DFT results

According to vdW-DF2, baddeleyite-type titanium(IV) oxide (P21/c) has a calculated largest spacing between adjacent energy levels near the Fermi level of 2.324 eV and a calculated electronic gap between occupied and empty levels of 2.324 eV. When TiO2 (phase not stated) is measured, the band gap is 3.1 eV (approximate).
According to LDA, the neutral point defect V_Sb (site 1 of 2) in K2Sb2SeTe3 (P1) (supercell size: 32 atoms) has a calculated largest spacing between adjacent energy levels near the Fermi level of 0.427 eV and a calculated electronic gap between occupied and empty levels of 0.000 eV.
According to PBE0-1/3, Ga4Al3N3P4 (Cm) has a calculated largest spacing between adjacent energy levels near the Fermi level of 1.127 eV and a calculated electronic gap between occupied and empty levels of 1.127 eV.
According to HSE06, the point defect Mg_Sn in rock-salt stannous telluride (site fraction 1/16) has a calculated largest spacing between adjacent energy levels near the Fermi level of 0.229 eV and a calculated electronic gap between occupied and empty levels of 0.229 eV. As measured, undoped SnTe (NaCl type, Fm-3m) has a band gap of 0.18 eV (300 K).
According to evGW0@r2SCAN, Pb3SnTe4 (R-3m) has a calculated largest spacing between adjacent energy levels near the Fermi level of 0.767 eV and a calculated electronic gap between occupied and empty levels of 0.767 eV.
According to DD-r2SCANH, hexagonal digallium trisulfide (P61) has a calculated largest spacing between adjacent energy levels near the Fermi level of 3.479 eV and a calculated electronic gap between occupied and empty levels of 3.479 eV. Measurements on Ga2S3 (monoclinic, Cc) find a band gap of 3.05 eV (single crystal, 300 K, thermoreflectance).
At the HSE06 level, BaTlAs (P3m1) shows a calculated largest spacing between adjacent energy levels near the Fermi level of 1.414 eV and a calculated electronic gap between occupied and empty levels of 1.414 eV.
According to HSE06, ordered GaP0.625As0.375 (P3m1) has a calculated largest spacing between adjacent energy levels near the Fermi level of 1.692 eV and a calculated electronic gap between occupied and empty levels of 1.692 eV.